According to PBE+U, Mn2SeO5 (C2/m, no. 12) has a lattice constant a of 10.17 Å, a lattice constant b of 6.758 Å, a lattice constant c of 8.221 Å and a β of the conventional cell of 119.7 °. At the r2SCAN level, Cd4S3Se (C2/m, no. 12) (-0.5% equibiaxial strain in (001)) shows a lattice constant a of 12.88 Å, a lattice constant b of 3.883 Å, a lattice constant c of 6.791 Å, a density of 6.206 g/cm³, a mean distance to the nearest neighbour of 2.720 Å and a shortest distance from Se to its first shell of neighbours of 2.804 Å. According to PBE, PbHfO3 (R3m, no. 160) (+1% equibiaxial strain in (0001)) has a lattice constant a of 5.938 Å, a lattice constant c of 7.261 Å, a density of 9.745 g/cm³, a mean distance to the nearest neighbour of 2.133 Å, a shortest distance from O to its first shell of neighbours of 2.047 Å and a longest distance from O to its first shell of neighbours of 2.171 Å. According to PBEsol, SnPI (Cm, no. 8) has a lattice constant a of 13.10 Å, a lattice constant b of 7.762 Å, a lattice constant c of 9.119 Å, a density of 5.055 g/cm³, a mean distance to the nearest neighbour of 2.696 Å and a β of the conventional cell of 128.4 °. At the PBE level, Sn3Si2GeO12 (P2, no. 3) (under an applied pressure of 10 GPa) shows a lattice constant a of 5.769 Å, a lattice constant b of 4.876 Å, a density of 5.219 g/cm³, a mean distance to the nearest neighbour of 1.746 Å, a shortest distance from Ge to its first shell of neighbours of 1.769 Å and a longest distance from Ge to its first shell of neighbours of 1.786 Å. According to rVV10, TiPtSe4 (P2/m, no. 10) has a lattice constant a of 5.858 Å, a lattice constant b of 3.715 Å, a lattice constant c of 6.235 Å, a density of 6.841 g/cm³, a mean distance to the nearest neighbour of 2.583 Å and a β of the conventional cell of 91.15 °. At the PBEsol level, TaNbN2 (Pmma, no. 51) shows a lattice constant a of 5.533 Å, a lattice constant b of 2.951 Å, a lattice constant c of 5.114 Å, a density of 12.01 g/cm³ and a mean distance to the nearest neighbour of 2.192 Å. At the rev-vdW-DF2 level, TaSi2C3 (Imm2, no. 44) (+1% equibiaxial strain in (001)) shows a lattice constant a of 2.814 Å, a lattice constant b of 3.119 Å, a lattice constant c of 16.04 Å, a density of 6.445 g/cm³, a mean distance to the nearest neighbour of 1.830 Å and a shortest distance from C to its first shell of neighbours of 1.647 Å. Experiment gives LiSi2N3 (Cmc21) a = 9.213, b = 5.298, c = 4.78 Å (293 K, powder XRD, on the paper's own axes). According to PBEsol, LiSi2N3 (Cmc21, no. 36) has a lattice constant a of 9.230 Å, a lattice constant b of 5.293 Å, a lattice constant c of 4.782 Å, a density of 2.989 g/cm³ and a mean distance to the nearest neighbour of 1.773 Å. According to PBEsol, Mg10AlAs (Amm2, no. 38) (-2.4% uniaxial strain parallel to [010]) has a lattice constant a of 10.22 Å, a lattice constant b of 3.109 Å, a lattice constant c of 15.81 Å, a density of 2.280 g/cm³, a mean distance to the nearest neighbour of 2.992 Å and a shortest distance from Mg to its first shell of neighbours of 2.905 Å. In experiments on unstrained PbO (P4/nmm), a = 3.978, c = 5.026 Å (300 K, diffraction). In experiments on unstrained PbO (litharge, P4/nmm), the density is 9.2 g/cm³. At the rev-vdW-DF2 level, α-PbO (P4/nmm) (-1% biaxial strain in the (001) plane) shows a lattice constant a of 3.992 Å, a lattice constant c of 5.120 Å, a density of 9.084 g/cm³, a mean distance to the nearest neighbour of 2.332 Å, a shortest distance from O to its first shell of neighbours of 2.332 Å and a longest distance from O to its first shell of neighbours of 2.332 Å. At the PBE level, Ba4BiSb (I4mm, no. 107) (-2.4% equibiaxial strain in (001)) shows a lattice constant a of 5.203 Å, a lattice constant c of 19.39 Å, a density of 5.567 g/cm³, a mean distance to the nearest neighbour of 3.619 Å, a shortest distance from Sb to its first shell of neighbours of 3.595 Å and a longest distance from Sb to its first shell of neighbours of 3.785 Å. At the r2SCAN level, ScInN2 (Pmn21, no. 31) (+0.8% uniaxial strain parallel to [001]) shows a lattice constant a of 3.491 Å, a lattice constant b of 6.916 Å, a lattice constant c of 4.973 Å, a density of 5.194 g/cm³, a mean distance to the nearest neighbour of 2.113 Å and a shortest distance from N to its first shell of neighbours of 2.095 Å. At the PBEsol level, CoAgAl2 (P4/mmm, no. 123) (-2.4% equibiaxial strain in (001)) shows a lattice constant a of 2.786 Å, a lattice constant c of 6.953 Å, a density of 6.793 g/cm³, a mean distance to the nearest neighbour of 2.523 Å, a shortest distance from Ag to its first shell of neighbours of 2.786 Å and a longest distance from Ag to its first shell of neighbours of 2.839 Å. At the r²SCAN+D3(BJ) level, Sn5MgO6 (P4mm, no. 99) (+2.25% equibiaxial strain in (001)) shows a lattice constant a of 3.906 Å, a lattice constant c of 13.92 Å, a density of 5.581 g/cm³, a mean distance to the nearest neighbour of 2.179 Å, a shortest distance from Sn to its first shell of neighbours of 2.222 Å and a longest distance from Sn to its first shell of neighbours of 2.266 Å. According to r2SCAN, HfZrCN (P3m1, no. 156) (-2.4% uniaxial strain parallel to [1-100]) has a lattice constant a of 3.154 Å, a lattice constant c of 5.545 Å, a density of 10.12 g/cm³, a mean distance to the nearest neighbour of 2.262 Å, a shortest distance from C to its first shell of neighbours of 2.255 Å and a longest distance from C to its first shell of neighbours of 2.304 Å. At the r2SCAN level, SnSi5C2 (Cm) (-3% biaxial strain in the (001) plane) shows a lattice constant a of 11.69 Å, a lattice constant b of 3.449 Å, a lattice constant c of 6.301 Å, a density of 3.743 g/cm³, a mean distance to the nearest neighbour of 2.018 Å and a shortest distance from Si to its first shell of neighbours of 1.867 Å. In experiments on Ag (Fm-3m) at ambient pressure, the density is 10.5 g/cm³ (pure). At the r2SCAN level, Ag (R-3m, no. 166) (under an applied pressure of 4 GPa) shows a lattice constant a of 2.875 Å, a lattice constant c of 21.06 Å, a density of 10.69 g/cm³, a mean distance to the nearest neighbour of 2.868 Å, a shortest distance from Ag to its first shell of neighbours of 2.868 Å and a longest distance from Ag to its first shell of neighbours of 2.875 Å. At the PBEsol level, Hf2Ta3Nb2C7 (I4mm) (-2% biaxial strain in the (001) plane) shows a lattice constant a of 3.109 Å, a lattice constant c of 31.62 Å, a density of 12.71 g/cm³, a mean distance to the nearest neighbour of 2.199 Å, a shortest distance from Hf to its first shell of neighbours of 2.199 Å and a longest distance from Hf to its first shell of neighbours of 2.309 Å. According to PBE+U, CaLaCrO4 (Cmcm, no. 63) has a lattice constant a of 5.482 Å, a lattice constant b of 12.17 Å and a lattice constant c of 5.506 Å. According to r2SCAN, Sr2AlTaO6 (P4/mmm, no. 123) (+0.75% equibiaxial strain in (110)) has a lattice constant a of 3.938 Å, a lattice constant c of 7.871 Å, a density of 6.519 g/cm³, a mean distance to the nearest neighbour of 2.094 Å, a shortest distance from Ta to its first shell of neighbours of 1.969 Å and a longest distance from Ta to its first shell of neighbours of 1.970 Å. According to PBEsol, GeSi3O8 (C2, no. 5) has a lattice constant a of 7.080 Å, a lattice constant b of 7.071 Å, a lattice constant c of 6.972 Å, a density of 2.711 g/cm³, a mean distance to the nearest neighbour of 1.644 Å and a β of the conventional cell of 90.28 °. According to PBEsol, SnSi3Ge4 (P3m1, no. 156) has a lattice constant a of 4.000 Å, a lattice constant c of 26.42 Å, a density of 4.475 g/cm³ and a mean distance to the nearest neighbour of 2.424 Å. At the PBEsol level, Cd2LaTaN4 (I-4m2, no. 119) (under an applied pressure of 12 GPa) shows a lattice constant a of 4.477 Å, a lattice constant c of 10.40 Å, a density of 9.571 g/cm³, a mean distance to the nearest neighbour of 2.173 Å, a shortest distance from La to its first shell of neighbours of 2.314 Å and a longest distance from La to its first shell of neighbours of 2.570 Å. According to PBEsol, Hg3Zn2SeTe4 (R3m, no. 160) (-1.5% equibiaxial strain in (0001)) has a lattice constant a of 4.353 Å, a lattice constant c of 55.03 Å, a density of 7.292 g/cm³, a mean distance to the nearest neighbour of 2.662 Å, a shortest distance from Te to its first shell of neighbours of 2.614 Å and a longest distance from Te to its first shell of neighbours of 2.778 Å. In experiments on unstrained MgSiO3 (phase not stated), the density is 3.19 g/cm³ (monoclinic). At the PBE level, MgSiO3 (C2/m, no. 12) (+1.5% uniaxial strain parallel to [010]) shows a lattice constant a of 12.72 Å, a lattice constant b of 2.963 Å, a lattice constant c of 5.631 Å, a density of 3.192 g/cm³, a mean distance to the nearest neighbour of 1.715 Å and a shortest distance from O to its first shell of neighbours of 1.604 Å. According to PBE, LuCu6Al6 (Immm, no. 71) (+0.8% equibiaxial strain in (001)) has a lattice constant a of 5.117 Å, a lattice constant b of 8.643 Å, a lattice constant c of 8.671 Å, a density of 6.218 g/cm³, a mean distance to the nearest neighbour of 2.602 Å and a shortest distance from Cu to its first shell of neighbours of 2.523 Å. According to PBE, Tm2V5Rh3 (Ibam, no. 72) has a lattice constant a of 10.01 Å, a lattice constant b of 11.94 Å and a lattice constant c of 5.883 Å. At the PBEsol level, Ba2TeSeO6 (Pm) shows a lattice constant a of 4.592 Å, a lattice constant b of 5.789 Å, a lattice constant c of 6.911 Å, a density of 5.445 g/cm³, a mean distance to the nearest neighbour of 1.987 Å and a β of the conventional cell of 106.6 °. At the PBE level, Cs3RbF4 (Cmmm, no. 65) (-0.75% uniaxial strain parallel to [100]) shows a lattice constant a of 8.473 Å, a lattice constant b of 12.08 Å, a lattice constant c of 4.278 Å, a density of 4.249 g/cm³, a mean distance to the nearest neighbour of 2.984 Å and a shortest distance from Rb to its first shell of neighbours of 2.957 Å. According to PBEsol, PbZrO2Se (P4/mmm, no. 123) (under an applied pressure of 5 GPa) has a lattice constant a of 4.098 Å, a lattice constant c of 5.295 Å, a density of 7.646 g/cm³, a mean distance to the nearest neighbour of 2.338 Å, a shortest distance from O to its first shell of neighbours of 2.049 Å and a longest distance from O to its first shell of neighbours of 2.049 Å. According to PBE, SrCaTi2O6 (P4/mmm, no. 123) has a lattice constant a of 3.908 Å, a lattice constant c of 7.814 Å, a density of 4.444 g/cm³ and a mean distance to the nearest neighbour of 2.108 Å.